Computed values

We ran HSEsol on CrCu$_3$Si$_8$P$_{12}$ (space group P1) and found that its calculated E$_{gap}$ is 0.58 eV.
We ran r2SCAN on A15 Nb$_3$Te and found that its V/N is 18.3 Å³ per atom.
We ran DD-RSH-CAM with spin-orbit coupling on Al$_6$Ge$_5$ (space group R-3c) and found that its calculated DD-RSH-CAM direct–fundamental gap difference E$_g$,dir − E$_g$ is 0.31 eV.
When BaRhGe$_3$ (space group I4mm) is calculated with r2SCAN, the shear modulus is 42 GPa and the Young's modulus E is 109 GPa.
We ran rev-vdW-DF2 on ZrNbTe$_4$ (space group C2/m) and found that its formation energy is -0.64 eV atom⁻¹.
When Mg$_2$HgSe$_3$ (space group Cc) is calculated with HSE06, the calculated E$_{gap}$ is 2.16 eV.
We ran r2SCAN on the (010) surface of Ni$_2$GaS$_3$ (space group Pnma) and found that its electron work function is 5.47 eV.
When ordered Mg$_{0.5}$Hg$_{0.25}$Cd$_{0.25}$S (space group I-42m) is calculated with a hybrid's calculation of manganese's light (HSE06 ΔSCF on r²SCAN+U's structure, scaled to measurement), the emission energy E$_{em}$ of Mn²⁺ is 2.127 eV.
When NiGa$_2$Se$_4$ (space group C2) is calculated with r2SCAN, the V/N is 23.8 Å³ per atom.
When the (12-1) surface of LaSc11Al12N24 (space group Pm) is calculated with r2SCAN, the surface energy σ is 1.65 J/m^2.
We ran r2SCAN on SrSi$_4$O$_9$ (space group P321) and found that its bulk modulus B$_0$ is 120 GPa.
We ran r²SCAN+U on GaCrO$_3$ (space group R-3) and found that its magnetization M is 0.00 μB per atom.
When Tm$_2$GeS (space group R-3m) is calculated with r2SCAN, the density ρ is 8.24 g cm⁻³, the ΔE vs. competing phases is 39 meV/atom and the DOS at the Fermi level is 0.17 per eV per atom.
We ran r2SCAN on the (0001) surface of Sc$_2$Fe$_3$Al (space group P6$_3$/mmc) (remark: on (0001), O next to Al and Sc, H to Fe) and found that its energy of dissociatively adsorbed H$_2$O with adjacent fragments, using the r²SCAN functional is -2.90 eV.
We ran a hydrogen-like model (on r²SCAN+rVV10's band mass) on a H interstitial defect in PrSF (space group P4/nmm) (remark: a hydrogen-like estimate; 4f levels left out) and found that its ionisation energy of the defect's deepest level with respect to the closer band edge is 0.03 eV and its donor CTL below the CB minimum is 0.03 eV.
When CsNaS (space group P4/nmm) is calculated with r²SCAN+rVV10, the elongation of the equilibrium crystal shape is 1, the equilibrium morphology flatness is 1.83, the Wulff area ratio A$_{hkl}$/A$_{total}$ for the dominant form is 42 %, the Wulff-shape surface energy Σγ_hkl A$_{hkl}$/ΣA_hkl is 0.35 J/m^2, the formation energy of a 5-nanometer particle is -1.236 eV atom⁻¹ and the degree of sphericity of the equilibrium crystal habit is 0.88.